Crystal & Symmetry & Case & Method & Remark & Result & experiment \\
\hline
Cs$_2$Rb$_2$KCuSb$_2$ & R$\bar{3}$m & - & MACE-MPA-0 (machine-learned potential) & - & shear modulus (Hill average) 4.55 GPa; Young's modulus (Hill average) 12.29 GPa; elastic constant C11 24.00 GPa; elastic constant C12 10.31 GPa; elastic constant C13 4.12 GPa; elastic constant C33 38.55 GPa & - \\
InSbP$_2$O$_8$ & C2/m & - & SevenNet-0 (machine-learned potential) & - & shear modulus (Hill average) 17.44 GPa; Young's modulus (Hill average) 44.72 GPa; Poisson's ratio (Hill average) 0.282; longitudinal speed of sound in a polycrystal 3.828 km/s; transverse speed of sound in a polycrystal 2.110 km/s; elastic Debye temperature 283.5 K & - \\
FeNi$_9$Cu$_2$ & P4/mmm & - & PET-OMat-S (machine-learned potential) & - & shear modulus (Hill average) 85.52 GPa; Young's modulus (Hill average) 222.8 GPa; elastic constant C11 253.4 GPa; elastic constant C12 155.3 GPa; elastic constant C13 156.3 GPa; elastic constant C33 253.1 GPa & - \\
Au$_2$Ni$_2$In$_2$BiSb & Pm & - & PET-OMat-S (machine-learned potential) & - & shear modulus (Hill average) 21.87 GPa; Young's modulus (Hill average) 60.35 GPa; Poisson's ratio (Hill average) 0.380; longitudinal speed of sound in a polycrystal 3.275 km/s; transverse speed of sound in a polycrystal 1.442 km/s; elastic Debye temperature 175.3 K & - \\
CuSn$_2$ & Fm$\bar{3}$m & - & PET-MAD-S 1.6 (machine-learned potential) & - & shear modulus (Hill average) 7.02 GPa; Young's modulus (Hill average) 20.38 GPa; elastic constant C11 111.0 GPa; elastic constant C12 49.41 GPa; elastic constant C44 0.77 GPa; Poisson's ratio (Hill average) 0.451 & - \\
bixbyite nickel(III) oxide & - & - & SevenNet-0 (machine-learned potential) & - & shear modulus (Hill average) 36.24 GPa; Young's modulus (Hill average) 98.25 GPa; elastic constant C11 181.6 GPa; elastic constant C12 79.28 GPa; elastic constant C44 28.68 GPa; Poisson's ratio (Hill average) 0.356 & - \\
Zr$_3$NbGa$_2$C$_2$ & P$\bar{3}$m1 & P$\bar{3}$m1 ordering, 17% unlike pairs & MACE-MPA-0 (machine-learned potential) & - & shear modulus (Hill average) 74.20 GPa; Young's modulus (Hill average) 186.1 GPa; highest zone-centre vibration of the computed cell 458.7 cm⁻¹; energy relative to the P3m1 order 0.082 meV/atom; Poisson's ratio (Hill average) 0.254; longitudinal speed of sound in a polycrystal 5.793 km/s & - \\
ScIn3N4 & P-43m & - & SG4 & - & shear modulus (Hill average) 45.99 GPa; Young's modulus (Hill average) 124.3 GPa; elastic constant C11 172.0 GPa; elastic constant C12 122.6 GPa; elastic constant C44 69.67 GPa & - \\
Cu$_2$HgSiSeTe$_3$ & Cc & - & PET-MAD-S 1.6 (machine-learned potential) & - & shear modulus (Hill average) 15.34 GPa; Young's modulus (Hill average) 41.64 GPa; highest zone-centre vibration of the computed cell 340.1 cm⁻¹; energy relative to the Cm order with 67% unlike pairs 91.60 meV/atom; Poisson's ratio (Hill average) 0.357; longitudinal speed of sound in a polycrystal 3.312 km/s & - \\
Na2MgCl2Br2 & Cmmm & - & SevenNet-0+D3(BJ) (machine-learned potential) & - & shear modulus (Hill average) 12.18 GPa; Young's modulus (Hill average) 30.63 GPa; Poisson's ratio (Hill average) 0.257; longitudinal speed of sound in a polycrystal 3.595 km/s; transverse speed of sound in a polycrystal 2.055 km/s; elastic Debye temperature 233.2 K & - \\
Hf$_6$RhPb$_2$ & P$\bar{6}$2m & - & SevenNet-0 (machine-learned potential) & - & shear modulus (Hill average) 20.62 GPa; Young's modulus (Hill average) 58.12 GPa; elastic constant C11 127.8 GPa; elastic constant C12 97.84 GPa; elastic constant C13 96.58 GPa; elastic constant C33 123.1 GPa & - \\
InP & P63/mmc & - & GFN1-xTB (tight binding) & - & shear modulus (Hill average) 43.76 GPa; Young's modulus (Hill average) 113.3 GPa; elastic constant C11 120.5 GPa; elastic constant C12 67.09 GPa; elastic constant C13 71.94 GPa; elastic constant C33 176.8 GPa & InP (F-43m): shear modulus = 34.3 GPa (isotropic average of measured elastic constants), Young's modulus = 89 GPa \\
Be$_8$Ta$_3$Ti & Fmmm & - & PET-OMat-S (machine-learned potential) & - & shear modulus (Hill average) 140.4 GPa; Young's modulus (Hill average) 322.3 GPa; Poisson's ratio (Hill average) 0.148; longitudinal speed of sound in a polycrystal 6.513 km/s; transverse speed of sound in a polycrystal 4.187 km/s; elastic Debye temperature 607.2 K & - \\
Ti2N2Se & P63/mmc & on the lattice of Hf2N2Se & SevenNet-l3i5 (machine-learned potential) & - & shear modulus (Hill average) 16.06 GPa; Young's modulus (Hill average) 45.15 GPa; elastic constant C11 107.3 GPa; elastic constant C12 82.46 GPa; elastic constant C13 52.18 GPa; elastic constant C33 128.1 GPa & - \\
MgLiCuSnSTe$_3$ & P1 & - & SevenNet-0 (machine-learned potential) & - & shear modulus (Hill average) 9.62 GPa; Young's modulus (Hill average) 26.35 GPa; Poisson's ratio (Hill average) 0.369; longitudinal speed of sound in a polycrystal 3.210 km/s; transverse speed of sound in a polycrystal 1.462 km/s; elastic Debye temperature 159.8 K & - \\
MnCo$_4$Al$_2$Cd & Pmmm & - & PET-OMat-S (machine-learned potential) & - & shear modulus (Hill average) 76.93 GPa; Young's modulus (Hill average) 198.4 GPa; Poisson's ratio (Hill average) 0.289; longitudinal speed of sound in a polycrystal 5.844 km/s; transverse speed of sound in a polycrystal 3.182 km/s; elastic Debye temperature 455.5 K & - \\
TiGa$_3$ & Pm$\bar{3}$m & with the lattice vectors of TiAl$_3$ & MACE-MPA-0 (machine-learned potential) & - & shear modulus (Hill average) 50.79 GPa; Young's modulus (Hill average) 132.7 GPa; elastic constant C11 180.8 GPa; elastic constant C12 80.58 GPa; elastic constant C44 51.25 GPa; Poisson's ratio (Hill average) 0.306 & - \\
HfV$_3$Mo$_2$Ge$_4$ & Amm2 & - & PET-OMat-S (machine-learned potential) & - & shear modulus (Hill average) 72.86 GPa; Young's modulus (Hill average) 190.5 GPa; Poisson's ratio (Hill average) 0.307; longitudinal speed of sound in a polycrystal 5.470 km/s; transverse speed of sound in a polycrystal 2.886 km/s; elastic Debye temperature 385.7 K & - \\
Cu$_5$AgSe & P4/mmm & - & SevenNet-0 (machine-learned potential) & - & shear modulus (Hill average) 25.84 GPa; Young's modulus (Hill average) 71.19 GPa; elastic constant C11 120.4 GPa; elastic constant C12 93.20 GPa; elastic constant C13 80.78 GPa; elastic constant C33 122.3 GPa & - \\
Ta$_4$CoFe$_3$ & I4/mmm & - & MACE-MPA-0 (machine-learned potential) & - & shear modulus (Hill average) 54.72 GPa; Young's modulus (Hill average) 151.1 GPa; elastic constant C11 292.2 GPa; elastic constant C12 151.3 GPa; elastic constant C13 185.9 GPa; elastic constant C33 266.7 GPa & - \\
C$_{24}$H$_{20}$ClNO$_2$Se$_2$ & P$\bar{1}$ & - & r2SCAN+D3(BJ) & - & shear modulus (Hill average) 3.62 GPa; Young's modulus (Hill average) 9.43 GPa; Poisson's ratio (Hill average) 0.304 & - \\
Pt$_3$Mg & I4/mmm & - & MACE-MPA-0 (machine-learned potential) & - & shear modulus (Hill average) 63.79 GPa; Young's modulus (Hill average) 169.1 GPa; elastic constant C11 216.6 GPa; elastic constant C12 137.7 GPa; elastic constant C13 131.6 GPa; elastic constant C33 218.6 GPa & - \\
LaCoAl$_6$ & P4/mmm & - & PET-OMat-S (machine-learned potential) & - & shear modulus (Hill average) 53.13 GPa; Young's modulus (Hill average) 131.3 GPa; elastic constant C11 148.2 GPa; elastic constant C12 43.37 GPa; elastic constant C13 54.32 GPa; elastic constant C33 145.5 GPa & - \\
Ti5Fe & Cmmm & - & DFT (r2SCAN) & - & shear modulus (Hill average) 64.28 GPa; Young's modulus (Hill average) 166.3 GPa; Poisson's ratio (Hill average) 0.294; longitudinal speed of sound in a polycrystal 6.497 km/s; transverse speed of sound in a polycrystal 3.511 km/s; elastic Debye temperature 466.2 K & - \\
PtNi$_4$ & I4/mmm & - & SevenNet-l3i5 (machine-learned potential) & - & shear modulus (Hill average) 77.59 GPa; Young's modulus (Hill average) 209.3 GPa; elastic constant C11 363.2 GPa; elastic constant C12 152.3 GPa; elastic constant C13 203.5 GPa; elastic constant C33 252.1 GPa & - \\
MgLu$_2$SiSe$_6$ & R$\bar{3}$ & - & SevenNet-l3i5 (machine-learned potential) & - & shear modulus (Hill average) 23.10 GPa; Young's modulus (Hill average) 59.94 GPa; elastic constant C11 73.09 GPa; elastic constant C12 31.97 GPa; elastic constant C13 36.35 GPa; elastic constant C33 91.79 GPa & - \\
RuInSe$_4$ & P2$_1$/c & - & MACE-MPA-0 (machine-learned potential) & doubtful: it relaxed to a cell whose proportions differ from the given one's by over 8% & shear modulus (Hill average) 24.70 GPa; Young's modulus (Hill average) 66.95 GPa; Poisson's ratio (Hill average) 0.355; longitudinal speed of sound in a polycrystal 4.078 km/s; transverse speed of sound in a polycrystal 1.931 km/s; elastic Debye temperature 230.1 K & - \\
Pb$_2$SiGe$_2$ & Cm & - & PET-OMAD-S (machine-learned potential) & - & shear modulus (Hill average) 18.24 GPa; Young's modulus (Hill average) 48.26 GPa; Poisson's ratio (Hill average) 0.323; longitudinal speed of sound in a polycrystal 3.192 km/s; transverse speed of sound in a polycrystal 1.633 km/s; elastic Debye temperature 178.2 K & - \\
MnCoGe & I4mm & - & SevenNet-l3i5 (machine-learned potential) & doubtful: it relaxed to a cell whose proportions differ from the given one's by over 8% & shear modulus (Hill average) 45.68 GPa; Young's modulus (Hill average) 121.9 GPa; elastic constant C11 179.3 GPa; elastic constant C12 129.9 GPa; elastic constant C13 109.8 GPa; elastic constant C33 115.9 GPa & - \\
Cu4Si2TeSe5 & Cm & - & PET-MAD-S 1.6 (machine-learned potential) & - & shear modulus (Hill average) 28.22 GPa; Young's modulus (Hill average) 74.05 GPa; Poisson's ratio (Hill average) 0.312; longitudinal speed of sound in a polycrystal 4.400 km/s; transverse speed of sound in a polycrystal 2.299 km/s; elastic Debye temperature 275.0 K & - \\
Pb5SnS5Se & P3m1 & - & MACE-MPA-0 (machine-learned potential) & - & shear modulus (Hill average) 22.28 GPa; Young's modulus (Hill average) 57.65 GPa; elastic constant C11 76.56 GPa; elastic constant C12 28.37 GPa; elastic constant C13 36.54 GPa; elastic constant C33 63.12 GPa & - \\
MnRu$_3$Ga$_4$ & P4/mmm & - & hybrid DFT (HSE06) & doubtful & shear modulus (Hill average) 77.24 GPa; Young's modulus (Hill average) 200.0 GPa; elastic constant C11 270.5 GPa; elastic constant C12 114.5 GPa; elastic constant C13 116.1 GPa; elastic constant C33 231.1 GPa & - \\